First-principles data

[HSE06@PBE] monoclinic ordered Ga₀.₇₅Al₀.₂₅N (space group Pm), +2.4% uniaxial strain along [010]: computed smallest direct gap = 3.593 eV; vs measured: Ga0.75Al0.25N (alloy, P63mc): band gap = 3.95 eV (film, 106 nm, 300 K, spectroscopic ellipsometry)
[GW (G0W0@PBEsol)] BiSbSeTe2 (space group R3m) (remark: doubtful: the gap is so narrow that the bands may be crossed or inverted): computed smallest direct gap = 0.086 eV
[GLLB-SC] trigonal BaSb₂O₆ (barium antimonate) (space group P3̄1m): computed smallest direct gap = 5.761 eV
[HSE06] CuAu-I ordered InGaAs2 (space group P-4m2), +1.6% biaxial strain in the (001) plane, other dimensions held: computed smallest direct gap = 0.479 eV; vs measured: Ga0.5In0.5As (alloy, F-43m): band gap = 0.72 eV (polycrystal, 300 K, direct, n = 5e16 to 2.5e18 cm-3, photoconductivity)
[PBE] hexagonal Rb₂Te (rubidium telluride) (space group P6₃/mmc), at 3 GPa: computed smallest direct gap = 2.058 eV
[GW (G0W0@PBE)] α-beryllium bromide: computed smallest direct gap = 7.757 eV
[LDA] orthorhombic ordered Ge₀.₅Si₀.₅O₂ (space group Fmmm): computed smallest direct gap = 4.060 eV
[PBE0] BaSrHf2O6 (space group P4/mmm): computed smallest direct gap = 6.262 eV
[HSEsol] In5P2As3 (space group R3m): computed smallest direct gap = 0.654 eV; vs measured: In5P2As3 (alloy, F-43m): band gap = 0.79 eV (film, 77 K, photoluminescence)
[PBEsol+U] stannite copper cadmium germanium selenide (space group I4̄2m), -3.6% biaxial strain in the (001) plane (remark: doubtful: the gap is so narrow that the bands may be crossed or inverted): computed smallest direct gap = 0.097 eV; vs measured: unstrained Cu2CdGeSe4 (tetragonal stannite, I-42m): band gap = 1.2 eV (single crystal, 300 K, optical absorption)
[GW (G0W0@PBE)] zinc-blende aluminum phosphide: computed smallest direct gap = 4.370 eV; vs measured: smallest direct gap = 3.63 eV (zincblende, 4 K, optical)
[PW91] rhombohedral LiAsNF (space group R3m): computed smallest direct gap = 2.452 eV
[HSE06@PBE] monoclinic Sn₂ZnO₃ (space group C2/m): computed smallest direct gap = 2.404 eV
[AM05+U] orthorhombic TiSi₂O₆ (space group C222): computed smallest direct gap = 4.580 eV
[LDA] LiI (space group Fm-3m): computed smallest direct gap = 4.021 eV; vs measured: band gap = 6.1 eV (rock salt, mostly low-temperature values)
[PBE0@PBE] monoclinic Mg₂In₂O₅ (space group C2/m): computed smallest direct gap = 4.072 eV
[GW (G0W0@PBE)] alpha-alane (aluminum hydride), -0.8% biaxial strain in the (0001) plane: computed smallest direct gap = 4.394 eV; vs measured: unstrained AlH3 (R-3c): optical gap = 3.72 eV (powder, UV-vis diffuse reflectance absorption edge)
[GW (G0W0@PBE)] α-LiAlO2 (space group R-3m), -1.5% uniaxial strain along [0001], other dimensions held: computed smallest direct gap = 9.160 eV
[HSE06] rock-salt ZnO (space group Fm-3m): computed smallest direct gap = 3.919 eV; vs measured: ZnO (hexagonal, P63mc): band gap = 3.35 eV
[PBE] monoclinic LiNbO₂S (space group Cc), +2.25% biaxial strain in the (001) plane, other dimensions held: computed smallest direct gap = 0.895 eV
[HSE06] HfS₂ (hafnium disulfide), two-dimensional crystal: computed smallest direct gap = 3.016 eV
[HSE06] rhombohedral PbSnSSe (space group R3m), +2.25% shear strain between [1-100] and [0001]: computed smallest direct gap = 0.439 eV
[AM05] Ga3As2Sb (space group I-4m2) (remark: doubtful: the gap is so narrow that the bands may be crossed or inverted): computed smallest direct gap = 0.026 eV
[LAK] CsRbTl2Cl6 (space group F-43m): computed smallest direct gap = 1.931 eV
[LDA] CdZn3S4 (space group P3m1), -0.75% biaxial strain in the (10-10) plane: computed smallest direct gap = 1.735 eV; vs measured: Cd0.25Zn0.75S (alloy, P63mc): band gap = 3.2 eV (film, optical absorption)
[PBEsol] monoclinic ordered Ga₀.₂Al₀.₈As (space group Cm), -2% uniaxial strain along [001]: computed smallest direct gap = 1.462 eV
[PBE0] monoclinic MnPS₃ (manganese phosphorus trisulfide) (space group C2/m): computed smallest direct gap = 3.494 eV, largest spin moment on one atom = 4.392 μB; vs measured: band gap = 3.0 eV (monoclinic), ordered moment = 4.43 μB (for Mn, by neutron diffraction)
[LDA] monoclinic In₂GaAlO₆ (space group Cm): computed smallest direct gap = 1.309 eV
[PBEsol] trigonal Ge₂SbGaS₅ (space group P3m1): computed smallest direct gap = 0.497 eV
[HSE06] tetragonal SrCaZr₂O₆ (space group P4/mmm): computed smallest direct gap = 5.299 eV
[LDA] trigonal ordered Mg₀.₁₂₅Zn₀.₈₇₅S (space group P3m1): computed smallest direct gap = 2.489 eV
[PBE] tetragonal CsRbSr₂I₆ (space group P4/mmm): computed smallest direct gap = 3.771 eV